Simulation summary

PBEsol predicts that Zn_Cu (site 2 of 2) in tetragonal Cu3SbTe4 in #121 (substituted fraction x = 1/12) has a substitution energy of -0.41 eV. HSE06 predicts that Nb_Zr (site 1 of 2) in hexagonal MoZrHfN3 in #187 (substituted fraction x = 1/8) (remark: doubtful: it includes the strain energy of another functional's geometry) has a substitution energy of 0.81 eV. r2SCAN gives the (001) surface of Li2O in P42/mnm (13.8 Å film) an ionization energy of 5.05 eV. r2SCAN predicts that Cr_Fe in monoclinic FeMn3B4 in #6 (substituted fraction x = 1/4) has a DOS near EF (about ±0.4 eV) of 0.306 states/eV per atom, a spin polarization ratio near the Fermi energy of -1.70 %, a net μ_spin per cell of 32.8 μ_B and a largest atomic spin magnetic moment of 2.400 μ_B. PET-OMat-S (machine-learned potential) predicts that Ni substituting for Pt (11-fold site) in Pt2Ge in P31m (1 in 18) has a substitution energy of 0.22 eV. optPBE-vdW predicts that the (11-20) hexagonal BiZnFr surface in #187 (4.7-Å-thick slab) has an ionization energy of 3.29 eV. HSE06 predicts that InAl2PSb2 in P3m1 has a calculated smallest direct gap of 0.347 eV. PET-OMAD-S (machine-learned potential) gives Pt_Cu in orthorhombic CuBa2O3 in #71 (substituted fraction x = 1/5) a substitution energy of 0.00 eV. revTPSS gives a neutral Sn vacancy in CaIrSn in P31m (27-atom cell) a DOS near EF (about ±0.4 eV) of 0.468 states/eV per atom. PBEsol+DMFT predicts that orthorhombic Co6Fe3Mn2Ge in #71 has a calculated bandgap of 0.00 eV. SCAN+rVV10 predicts that the (110) tetragonal CuAg9 surface in #83 (9.0-Å-thick slab) has a DOS near EF (about ±0.2 eV) of 0.294 states/eV per atom. vdW-DF-C09 gives tetragonal AuZr2HfN in #123 a volume of 17.0 A^3/atom. PBEsol predicts that W_Ti (14-fold site) in tetragonal ordered TiPtCuIn0.5Al0.5 in #115 (substituted fraction x = 1/8) has a substitution energy of 2.49 eV. PBEsol gives orthorhombic MnTi5Cr2Zr4 in #38 a volumetric mass density of 6.282 g/cm³, an average nearest-neighbor distance of 2.557 angstrom, a unit cell dimension a of 7.645 angstrom, a b of 5.603 angstrom, a lattice parameter c of 9.418 angstrom and a mean bond length at the Mn site for 12-fold coordination of 2.804 angstrom. HSEsol predicts that the (100) monoclinic Hf5CN4 surface in #12 (13.9-Å-thick slab) has an E_vac − EF of 3.98 eV. PBEsol gives the (001) orthorhombic PtZrGe surface in #62 (7.7-Å-thick slab) an E_vac − EF of 4.04 eV. rev-vdW-DF2 predicts that monoclinic SnNbS3Se in #6 has a volume of 22.9 A^3/atom. PBEsol predicts that Cl_O (5-fold site) in tetragonal Cu3SmBa2O6 in #123 (substituted fraction x = 1/24) has a unit cell dimension a of 3.863 angstrom, a lattice parameter c of 12.08 angstrom, a mean distance between the dopant and the closest atom of 2.054 angstrom and a relative change in volume per atom of 3.176 %. r2SCAN+rVV10 gives Cu_Zn (8-fold site) in orthorhombic Zn3Ca5 in #69 (substituted fraction x = 1/12) a substitution energy of 0.56 eV. PET-OMat-S (machine-learned potential) predicts that orthorhombic Pt2CoFe in #47 has a wavenumber of the lowest-lying optical phonon at the Brillouin zone centre (negative if imaginary) of 96.08 1/cm. PBEsol predicts that the (010) monoclinic Sc4CN surface in #12 (9.7-Å-thick slab) has a surface energy σ of 1.94 J m⁻². v2-sregTM predicts that the (001) monoclinic Ca2Sr5 surface in #15 (15.9-Å-thick slab) has an E_vac − EF of 2.64 eV. HSE06 gives Ca_In in wurtzite InAs (substituted fraction x = 1/18) a calculated largest Eg near the Fermi energy of 0.473 eV and a calculated gap between the highest occupied and lowest unoccupied levels of 0.000 eV. In the lab, InAs (wurtzite, P63mc) shows a band gap of 0.48 eV (nanostructure, 10 K, polarized photocurrent spectroscopy). optB86b-vdW predicts that trigonal Al2NbSr3O9 in #164 has a DOS near EF (about ±0.4 eV) of 0.350 states/eV per atom.